HSE06 hybrid DFT gives Ba<sub>2</sub>Bi<sub>2</sub>O<sub>2</sub>Se<sub>3</sub> (C2/m) a computed widest gap near the Fermi level of 1.923 eV and a computed gap between filled and empty levels of 1.923 eV. PBE0 predicts that arsenic replacing tellurium (next to 4 Hg) in Mg<sub>3</sub>Hg<sub>2</sub>ZnTe<sub>6</sub> (P3m1) (1 in 18) (remark: doubtful: the k-mesh, or the interpolation on it, may be too coarse) has a computed widest gap near the Fermi level of 0.832 eV. PBE0 predicts that carbon replacing nitrogen (next to 6 Al) in YSc<sub>2</sub>Al<sub>3</sub>N<sub>6</sub> (P-3m1) (1 in 24) has a computed widest gap near the Fermi level of 1.522 eV, a computed gap between filled and empty levels of 1.522 eV, a net spin moment of the cell of 1 μB and a largest spin moment on one atom of 0.476 μB. B3LYP predicts that phosphorus replacing nitrogen (site 4 of 6) in ScGa<sub>2</sub>Al<sub>3</sub>N<sub>6</sub> (P3m1) (1 in 18) has a computed widest gap near the Fermi level of 3.897 eV and a computed gap between filled and empty levels of 3.897 eV. HSE06 hybrid DFT predicts that Mg3WO6 (R-3) has a computed widest gap near the Fermi level of 4.918 eV and a computed gap between filled and empty levels of 4.918 eV. In the lab, CdSnP2 (I-42d) shows a band gap of 1.17 eV (chalcopyrite). r2SCAN meta-GGA gives chalcopyrite CdSnP2 (I-42d) a computed widest gap near the Fermi level of 0.836 eV and a computed gap between filled and empty levels of 0.836 eV. HSE06+D3(BJ) predicts that a neutral vacant selenium site in ordered In<sub>0.5</sub>Ga<sub>0.5</sub>S<sub>0.75</sub>Se<sub>0.25</sub> (R3m) (32-atom cell) has a computed widest gap near the Fermi level of 1.010 eV and a computed gap between filled and empty levels of 1.010 eV. DD-r2SCANH predicts that a neutral O vacancy (site 2 of 7) in BaCuP2O7 (P-1) (44-atom cell) has a computed widest gap near the Fermi level of 4.274 eV, a computed gap between filled and empty levels of 4.274 eV, a net spin moment of the cell of 4 μB and a largest spin moment on one atom of 0.845 μB. HSE06 hybrid DFT gives aluminum replacing germanium (site 2 of 3) in Ge<sub>2</sub>Si (C222<sub>1</sub>) (1 in 32) a computed widest gap near the Fermi level of 1.130 eV and a computed gap between filled and empty levels of 0.000 eV. SCAN+rVV10 predicts that Mg<sub>4</sub>Zn<sub>3</sub>O<sub>7</sub> (I4/mmm) has a computed widest gap near the Fermi level of 2.482 eV and a computed gap between filled and empty levels of 2.482 eV. In the lab, As2S3 (amorphous) shows an optical gap of 2.32 eV (298 K, Tauc gap). PBEsol+D3(BJ) gives anorpiment (As<sub>2</sub>S<sub>3</sub>) a computed widest gap near the Fermi level of 1.659 eV and a computed gap between filled and empty levels of 1.659 eV. DFT-LDA predicts that Si substituting for Ga in GaGeO3 (P-31m) (1 in 6) has a computed widest gap near the Fermi level of 2.054 eV and a computed gap between filled and empty levels of 0.000 eV. HSE06 hybrid DFT gives phosphorus replacing sulfur in Ag<sub>2</sub>CdSiS<sub>2</sub>Se<sub>2</sub> (Fmm2) (1 in 8) a computed widest gap near the Fermi level of 1.323 eV and a computed gap between filled and empty levels of 0.000 eV. r2SCAN meta-GGA gives V substituting for Ag (site 2 of 2) in Ag3AsS4 (Pmn21) (1 in 12) a computed widest gap near the Fermi level of 0.284 eV and a computed gap between filled and empty levels of 0.284 eV. r2SCAN meta-GGA predicts that a neutral vacant antimony site (site 2 of 6) in InAl<sub>5</sub>Sb<sub>6</sub> (Pm) (24-atom cell) has a computed widest gap near the Fermi level of 0.331 eV and a computed gap between filled and empty levels of 0.000 eV. AM05 gives orthorhombic perovskite ScAlO<sub>3</sub> a computed widest gap near the Fermi level of 4.640 eV and a computed gap between filled and empty levels of 4.640 eV. r2SCAN+D3(BJ) predicts that In<sub>4</sub>Ga<sub>2</sub>Se<sub>5</sub>S (P3m1) has a computed widest gap near the Fermi level of 0.880 eV and a computed gap between filled and empty levels of 0.880 eV. r2SCAN meta-GGA gives Ga2S2Te (I41md) a computed widest gap near the Fermi level of 2.470 eV and a computed gap between filled and empty levels of 2.470 eV. HSE06 hybrid DFT gives ordered Cs<sub>0.75</sub>Rb<sub>0.25</sub>Br (Cmmm) a computed widest gap near the Fermi level of 5.381 eV and a computed gap between filled and empty levels of 5.381 eV. Measurements on undoped ZrSe2 (P-3m1) find an optical gap of 1.2 eV (nominal composition, actually Se-deficient, optical measurements). r2SCAN+D3(BJ)-ATM gives P substituting for Se (site 2 of 2) in ZrSe2 (P63/mmc) (1 in 24) a computed widest gap near the Fermi level of 0.440 eV and a computed gap between filled and empty levels of 0.000 eV. HSE06 hybrid DFT gives Pb substituting for Ga in In2GaAlN4 (P-42m) (1 in 4) (remark: doubtful) a computed widest gap near the Fermi level of 1.291 eV. ωB97X gives Al6P3AsSb2 (Pm) a computed widest gap near the Fermi level of 5.888 eV and a computed gap between filled and empty levels of 5.888 eV. HSE06 hybrid DFT gives the neutral hydrogen self-interstitial in NaCaIrH<sub>6</sub> (F-43m) (72-atom cell) a computed widest gap near the Fermi level of 4.498 eV and a computed gap between filled and empty levels of 0.000 eV. HSE06 hybrid DFT predicts that a neutral vacant strontium site in Sr<sub>2</sub>OsH<sub>6</sub> (Fm-3m) (72-atom cell) has a computed widest gap near the Fermi level of 2.702 eV, a computed gap between filled and empty levels of 0.000 eV, a net spin moment of the cell of 2 μB and a largest spin moment on one atom of 0.256 μB. As measured, undoped CuGa0.5Al0.5Se2 (alloy) has a band gap of 2.21 eV (single crystal, 10 K, from A exciton series, wavelength-modulated reflectivity). PBEsol+D3(BJ) gives zinc replacing aluminum in ordered CuGa<sub>0.5</sub>Al<sub>0.5</sub>Se<sub>2</sub> (I-42m) (1 in 5) a computed widest gap near the Fermi level of 0.215 eV and a computed gap between filled and empty levels of 0.000 eV. Experimentally, HgO (Pnma) has a band gap of 2.2 eV (at an unstated temperature). DFT-LDA gives cinnabar-type HgO a computed widest gap near the Fermi level of 1.251 eV and a computed gap between filled and empty levels of 1.251 eV. r2SCAN+rVV10 predicts that lead replacing aluminum in AgZn<sub>2</sub>AlO<sub>4</sub> (I-42m) (1 in 4) (remark: doubtful: the moment doesn't fit the electron count, so bands are partly filled on this k-mesh) has a computed widest gap near the Fermi level of 0.599 eV and a computed gap between filled and empty levels of 0.000 eV. Experiment gives MgSiN2 (Pna21) a band gap of 5.6 eV (X-ray emission and absorption). MGGAC predicts that orthorhombic MgSiN2 (Pna21) has a computed widest gap near the Fermi level of 5.232 eV and a computed gap between filled and empty levels of 5.232 eV. Measurements on undoped SnO2 (phase not stated) find a band gap of 3.5 eV (before swift heavy ion irradiation). HSE06 hybrid DFT gives phosphorus replacing tin in pyrite-type SnO<sub>2</sub> (Pa-3) (1 in 8) a computed widest gap near the Fermi level of 1.868 eV and a computed gap between filled and empty levels of 0.000 eV. GW (G0W0@r2SCAN) gives a neutral silicon antisite on the tin site (site 1 of 2) in Sn<sub>2</sub>Si<sub>5</sub>Ge<sub>7</sub> (P1) (28-atom cell) a computed widest gap near the Fermi level of 0.938 eV and a computed gap between filled and empty levels of 0.938 eV. Experiment gives HfO2 (monoclinic, P21/c) a band gap of 5.8 eV. DFT-LDA predicts that cotunnite HfO2 (Pnma) has a computed widest gap near the Fermi level of 3.186 eV and a computed gap between filled and empty levels of 3.186 eV. HSE06 hybrid DFT gives ordered Mg<sub>0.25</sub>Cd<sub>0.75</sub>Te (P-43m) a computed widest gap near the Fermi level of 1.986 eV and a computed gap between filled and empty levels of 1.986 eV.